DFT results

Compound, Space group, Case, Method, Result, lab value
V4GaGe, P4/mmm, "As substituting for Ge, 1 in 4", r2SCAN meta-GGA, lattice constant a 3.163 Å; lattice constant c 8.139 Å; mean distance from the doped site to its 10 nearest neighbours 2.619 Å; change in volume per atom -0.078 %, -
monoclinic magnesium zinc sulfide (MgZn2S3), No. 8, "substitutional Cd impurity at the Zn site, sublattice concentration 1/10", r2SCAN meta-GGA, lattice constant a 6.747 Å; lattice constant b 11.69 Å; lattice constant c 3.892 Å; mean distance from the doped site to its 4 nearest neighbours 2.522 Å; change in volume per atom 1.751 %, -
Mg3Hg2ZnTe6, P3m1, -, r2SCAN meta-GGA, lattice constant a 4.558 Å; lattice constant c 22.32 Å, -
monoclinic yttrium indium aluminum nitride (YInAl6N8), No. 6, "substitutional Pb impurity at the Al site (site 2 of 6), sublattice concentration 1/12", r2SCAN meta-GGA, lattice constant a 5.615 Å; lattice constant b 3.283 Å; lattice constant c 10.73 Å; mean distance from the doped site to its 4 nearest neighbours 2.233 Å; change in volume per atom 4.188 %, -
TaNbFe2B2, Amm2, "Ga substituting for B (site 1 of 2), 1 in 10", r2SCAN meta-GGA, lattice constant a 3.119 Å; lattice constant b 3.259 Å; lattice constant c 14.02 Å; mean distance from the doped site to its 2 nearest neighbours 2.057 Å; change in volume per atom 3.308 %, -
InGaSb2, C222, "Zn substituting for In (site 2 of 2), 1 in 9", r2SCAN meta-GGA, lattice constant a 3.175 Å; lattice constant b 23.91 Å; lattice constant c 7.994 Å; mean distance from the doped site to its 6 nearest neighbours 2.910 Å; change in volume per atom -1.205 %, -
tetragonal intermetallic PtPd9Sn2, No. 123, "substitutional In impurity at the Sn site, sublattice concentration 1/4", r2SCAN meta-GGA, lattice constant a 3.992 Å; lattice constant c 11.79 Å; mean distance from the doped site to its 12 nearest neighbours 2.819 Å; change in volume per atom -0.082 %, -
La2Si2O7, P1, "F substituting for O (site 11 of 14), 1 in 28", r2SCAN meta-GGA, lattice constant a 6.806 Å; lattice constant b 6.992 Å; lattice constant c 7.049 Å; mean distance from the doped site to its nearest neighbour 1.636 Å; change in volume per atom 0.876 %, -
tetragonal barium bismuth phosphide (Ba4BiP), No. 123, -, r2SCAN meta-GGA, lattice constant a 5.643 Å; lattice constant c 8.093 Å, -
Sn2Ge2S3Se5, -, "substitutional In impurity at the Ge site (next to 2 S and 4 Se) in a sheet, sublattice concentration 1/4", r2SCAN meta-GGA, lattice constant a 6.434 Å; lattice constant b 7.287 Å; height between the outermost atoms 3.201 Å; mean distance from the doped site to its 6 nearest neighbours 2.705 Å; change in area per atom 0.939 %, -
rhombohedral In4Te2SeS, No. 160, "substitutional Al impurity at the In site (site 1 of 4), sublattice concentration 1/16", r2SCAN+D3(BJ), lattice constant a 4.129 Å; lattice constant c 51.07 Å; mean distance from the doped site to its 4 nearest neighbours 2.652 Å; change in volume per atom -0.897 %, -
L21 MnCo2Al, -, "substitutional Si impurity at the Al site, sublattice concentration 1/8", r2SCAN meta-GGA, lattice constant a 5.650 Å; mean distance from the doped site to its 8 nearest neighbours 2.397 Å; change in volume per atom -0.602 %, -
intermetallic CaPd2Sn, -, "(100) film, film thickness ~8 Å, plane indexed on the ordered lattice", DFT (PBEsol), lattice constant a 6.187 Å; lattice constant b 7.122 Å; mean distance to the nearest neighbour 2.693 Å; height between the outermost atoms 6.348 Å, -
monoclinic uranium cadmium oxide (UCd2O5), No. 15, -, DFT (PBEsol), lattice constant a 11.59 Å; lattice constant b 5.376 Å; lattice constant c 7.972 Å, -
LaCuOTe, P4/nmm, "As substituting for Te, 1 in 8", r2SCAN meta-GGA, lattice constant a 4.163 Å; lattice constant c 9.319 Å; mean distance from the doped site to its 4 nearest neighbours 2.419 Å; change in volume per atom -1.325 %, -
trigonal lithium cobalt germanide (LiCo6Ge6), No. 162, "substitutional Al impurity at the Ge site (site 3 of 3), sublattice concentration 1/18", r2SCAN meta-GGA, lattice constant a 5.001 Å; lattice constant c 7.569 Å; mean distance from the doped site to its 8 nearest neighbours 2.593 Å; change in volume per atom -0.047 %, -
NiAl3, Pnma, "Cd substituting for Al (3-fold site), 1 in 24", r2SCAN meta-GGA, lattice constant a 6.640 Å; lattice constant b 7.330 Å; lattice constant c 4.769 Å; mean distance from the doped site to its 3 nearest neighbours 2.569 Å; change in volume per atom 1.331 %, -
tetragonal indium gallium sulfide (InGaS2), No. 140, -, r2SCAN meta-GGA, lattice constant a 7.891 Å; lattice constant c 5.908 Å, -
tetragonal barium platinum phosphide (BaPt2P), No. 141, "substitutional Te impurity at the P site, sublattice concentration 1/8", r2SCAN meta-GGA, lattice constant a 5.248 Å; lattice constant c 15.50 Å; mean distance from the doped site to its 4 nearest neighbours 2.640 Å; change in volume per atom 1.969 %, -
GaSb (gallium antimonide), -, "(100) film, approximately 14 Å thick", DFT (PBEsol), lattice constant a 3.063 Å; lattice constant b 5.452 Å; mean distance to the nearest neighbour 2.795 Å; height between the outermost atoms 11.22 Å, -
orthorhombic magnesium ruthenium hydride (Mg2RuH4), No. 63, -, r2SCAN meta-GGA, lattice constant a 6.974 Å; lattice constant b 8.359 Å; lattice constant c 4.790 Å, "a = 6.971, b = 8.37, c = 4.8 Å (diffraction, on the paper's own axes)"
cubic intermetallic AuInSn, No. 216, -, r2SCAN meta-GGA, lattice constant a 6.638 Å, -
tetragonal intermetallic Fe8Ni, No. 139, -, r2SCAN meta-GGA, lattice constant a 8.559 Å; lattice constant c 2.854 Å; density 8.028 g/cm³; mean distance to the nearest neighbour 2.470 Å; shortest distance between two atoms 2.470 Å, -
monoclinic KAuCl4 (potassium tetrachloroaurate), No. 14, -, r2SCAN meta-GGA, lattice constant a 8.736 Å; lattice constant b 6.394 Å; lattice constant c 12.23 Å, "a = 8.619, b = 6.35, c = 12.169 Å (178 K, X-ray diffraction, on the paper's own axes)"